[GGA-PBEsol] vanadium(IV) sulfide (space group R3m, No. 160): calculated band gap = 0.00 eV
[GGA-PBEsol] Ag2In2Zr2Te3Se3 (space group Pm, No. 6): volume = 26.5 Å³ per atom
[r²SCAN] Ag2TlPBr6 (space group R-3, No. 148): lowest optical phonon at the zone centre (negative if imaginary) = -35.70 cm⁻¹, mean electronic relative permittivity = 4.901, long-wavelength refractive index (mean over directions) = 2.214
[GGA-PBEsol] RbCd4P2As (space group R-3m, No. 166), +1% biaxial strain in the (0001) plane: lowest optical phonon at the zone centre (negative if imaginary) = 34.36 cm⁻¹
[PBEsol+SOC] Fe2Co3Sn (space group P-3m1, No. 164), on the lattice of Fe2Co3Ge: net magnetic moment = 1.61 μB per atom
[GGA-PBEsol] alpha-divanadium pentoxide, -0.5% biaxial strain in the (001) plane: volume = 12.8 Å³ per atom [measured: unstrained V2O5 (Pmmn): volume 12.91 Å³/atom (diffraction)]
[GW (G₀W₀@HSE06)] MgLa2GeO6 (space group R-3): calculated band gap = 6.87 eV
[AM05] Ti2Si2O7 (space group C2/m, No. 12): density of states within about 0.4 eV of the Fermi level = 0.485 states/eV per atom, spin polarisation near the Fermi level = 51.40 %, largest spin moment on one atom = 0.737 μB
[HSE] LaNi2P2 (space group I4/mmm, No. 139), +2% biaxial strain in the (001) plane, other dimensions held: calculated band gap = 0.00 eV [measured: unstrained LaNi2P2 (I4/mmm): band gap 0 eV (a metal, no gap)]
[rev-vdW-DF2] HfZr3GeSi (space group C2): density of states within about 0.4 eV of the Fermi level = 0.561 states/eV per atom, energy of mixing from Hf4GeSi and Zr4GeSi in the I422 structure = -2.032 meV/atom
[GGA-PBEsol] Ti5Mo3 (space group P4/mmm, No. 123): formation energy = -0.06 eV per atom
[PET-OMAD-S (machine-learned potential)] NiCo3Si4 (space group R3, No. 146) (remark: without LO-TO splitting): highest zone-center phonon frequency = 431 cm⁻¹
[GGA-PBEsol] BaZnOTe (space group Cmcm) (remark: without LO-TO splitting): highest zone-center phonon frequency = 558 cm⁻¹
[HSE06+D3] YClBr2 (space group C2/m), +0.75% biaxial strain in the (001) plane: lowest optical phonon at the zone centre (negative if imaginary) = 38.82 cm⁻¹
[GGA-PBEsol] lithium orthophosphate (space group P-43m, No. 215): calculated band gap = 5.32 eV [measured: Li3PO4 (γ, Pnma): band gap 8.0 eV (single crystal)]
[MACE-MPA-0 (machine-learned potential)] cobalt monoboride (space group Cmcm, No. 63): volume = 7.9 Å³ per atom [measured: CoB (Pnma): volume 7.86 Å³/atom (diffraction)]